Crystal, Space group, Case, Method, Remark, Result, experiment
cubic Ag4SnBi, F-43m, -, r2SCAN, -, theoretical electronic band gap 0.00 eV, -
trigonal LuBiO2S, P3m1, -, PBEsol, -, cell volume per atom 16.6 Å3/atom, -
TaNb2N3, P63mc, -, MS1, doubtful: it includes the strain energy of another functional's geometry, E_f -0.71 eV per atom, -
hexagonal NaCl, P63/mmc, -, OFR2, -, cell volume per atom 25.6 Å3/atom, NaCl (Fm-3m): volume = 22.19 Å³/atom (diffraction)
cubic TaWTiRu, F-43m, -, PBEsol, -, density of states within about 0.2 eV of the Fermi energy 0.548 states/eV per atom; average v_F 4.693 10⁵ m/s; G_Hill 84.58 GPa; Young's modulus (Voigt–Reuss–Hill average) 227.9 GPa; C11 388.9 GPa; C12 178.0 GPa, -
tetragonal K2MnCl4Br2, I4/mmm, "biaxial ε_∥ = -1.2%, (001) plane", PBEsol, -, largest single-site spin moment (m_max) 2.815 μB; E_strain 0.538 meV per atom; average of the two in-plane principal stresses (tension taken as positive) -0.285 GPa, -
FeSi-type RuSi, P213, -, rVV10, -, theoretical electronic band gap 0.22 eV, band gap = 0.31 eV (activated resistivity)
tetragonal Fe5SiAs, P4/mmm, -, HSE06, -, net spin moment 1.92 Bohr magnetons per atom, -
cubic WMo2Cr, F-43m, "biaxial ε_∥ = -1.5%, (001) plane", LDA, -, cell volume per atom 13.9 Å3/atom, -
cubic CaMgScIn, F-43m, -, SOGGA, -, E_f -0.27 eV per atom, -
tetragonal AgBS2, I-42d, -, PBEsol, -, Debye temperature Θ_D from the average sound velocity 298.4 K, -
trigonal Cd6Se3TeS2, P31m, -, PBEsol, -, cell volume per atom 27.8 Å3/atom, -
trigonal La4Lu2O9, P-3m1, -, r²SCAN+D3(BJ)-ATM, doubtful, electron band mass 1.57 m_0, -
2H-YCuO2, P63/mmc, "+1% biaxial strain in the (0001) plane, other dimensions held", GW (G0W0@r²SCAN), -, theoretical smallest direct gap 3.746 eV, -
tetragonal TaMo2, P4/nmm, -, PBEsol+DMFT, -, maximum long-time d-shell magnetic moment in the paramagnetic phase 0.089 μB; maximum instantaneous local moment of a d shell 1.754 μB; quasi-particle mass in units of the bare band mass 1.055, -
monoclinic HfSe3, P21/m, -, HSE06+D3(BJ), -, cell volume per atom 22.0 Å3/atom, -